HfSnMo2O10 (P-1) / r2SCAN+D3(BJ) / mean atomic volume: 15.2 Å3/atom
BaCa3O4 (Cmmm), at 6 GPa / SevenNet-0 (machine-learned potential) / mean atomic volume: 15.2 Å3/atom
Zn2InSb2 (I4/mmm), -2.4% biaxial strain in the (110) plane / vdW-DF3-opt1 / mean atomic volume: 23.8 Å3/atom
CsLaSTe (#160), biaxial ε∥ = -1.2%, (0001) plane / CHGNet 0.3.0 (machine-learned potential) / mean atomic volume: 37.4 Å3/atom
wurtzite InN (P63mc) / GFN1-xTB (tight binding) / mean atomic volume: 17.4 Å3/atom; vs observed: volume = 15.39 Å³/atom (diffraction)
La2Mg5Si3 (#99) / r2SCAN / mean atomic volume: 22.7 Å3/atom
LaAu6Si2 (#123) / SevenNet-l3i5 (machine-learned potential) / mean atomic volume: 19.4 Å3/atom
ordered Mg0.4Hg0.6Te (#119), biaxial ε∥ = -0.8%, (001) plane / HSE06 / mean atomic volume: 34.5 Å3/atom
Bi7PS12 (#6) / SevenNet-0+D3(BJ) (machine-learned potential) / mean atomic volume: 23.9 Å3/atom
HfSnPtTe6 (#156), at p = 3 GPa / r2SCAN+D3(BJ) / mean atomic volume: 27.3 Å3/atom
Na2BeSnP2 (#156) / SevenNet-l3i5 (machine-learned potential) / mean atomic volume: 21.1 Å3/atom
Lu2ZnGe2 (#71) / MACE-MPA-0 (machine-learned potential) / mean atomic volume: 20.2 Å3/atom